Computed values

r2SCAN+D3(BJ) run on monoclinic Po3AsP (P2/c), 2 + 2 superlattice finished: calculated band gap E_g = 0.00 eV
HSE run on MgZnC3 (P2/m), 1 + 1 superlattice finished: calculated band gap E_g = 1.45 eV
OFR2 run on trigonal NbSeS (P-3m1), 4 + 4 superlattice finished: calculated band gap E_g = 0.00 eV
HSE run on hcp In finished: calculated band gap E_g = 0.00 eV [expt.: In (I4/mmm): band gap 0 eV (a metal, no gap)]
HSEsol run on orthorhombic Fe2CoNi2Ir7 (Cmm2), 2 + 2 superlattice finished: calculated band gap E_g = 0.00 eV
HSEsol run on A15 Nb3Sn finished: calculated band gap E_g = 0.00 eV [expt.: band gap 0 eV (A15, a metal, no gap)]
WC run on monoclinic K2AlInSb2 (P21/m), 4 + 4 superlattice finished: calculated band gap E_g = 0.20 eV
HSE run on LaLuV2O8 (P2/c), 2 + 2 superlattice finished: calculated band gap E_g = 4.47 eV
optB88-vdW run on WC-type TaC (P-6m2) finished: calculated band gap E_g = 0.00 eV
r²SCAN run on TaNbV2Cr2 (P-4m2), 2 + 2 superlattice finished: calculated band gap E_g = 0.00 eV
TASK run on tetragonal ordered Zn0.5Cd0.5S (P4/mmm), 3 + 3 superlattice finished: calculated band gap E_g = 0.77 eV
HSE12s run on Rb2Sn2AsBi (P3m1) finished: calculated band gap E_g = 0.36 eV
HSE run on orthorhombic Sc6SiGeS4 (Pmmn), 2 + 2 superlattice finished: calculated band gap E_g = 0.00 eV
HSE run on MgZnC (P4/nmm), 3 + 3 superlattice finished: calculated band gap E_g = 0.97 eV
HSEsol run on rhombohedral ordered Ta1.5Nb1.5Te (R-3), 2 + 2 superlattice finished: calculated band gap E_g = 0.00 eV
HSE run on tetragonal TaNbRu2Co2Al2 (P-4m2), 1 + 1 superlattice finished: calculated band gap E_g = 0.00 eV
HSE run on Ag2AlInSe4 (P21), 2 + 2 superlattice (remark: doubtful) finished: calculated band gap E_g = 0.27 eV
PBEsol+DMFT run on orthorhombic MnPd2Si (Cmcm) finished: calculated band gap E_g = 0.00 eV
HSE run on ScAgCdP2 (P3m1) finished: calculated band gap E_g = 1.06 eV
r²SCAN run on ZrCuGa (P63/mmc) finished: calculated band gap E_g = 0.00 eV
r2SCAN+SOC run on monoclinic Ti2Rh (C2/m) finished: calculated band gap E_g = 0.00 eV [expt.: Ti2Rh (phase not stated): band gap 0 eV (a metal, no gap)]
vdW-DF2 run on ZrPtSi2 (Cmcm) finished: calculated band gap E_g = 0.00 eV
HSE run on Y2ZnMg (P4/mmm) finished: calculated band gap E_g = 0.00 eV
r²SCAN run on Ti2Pt3 (Cmcm) finished: calculated band gap E_g = 0.00 eV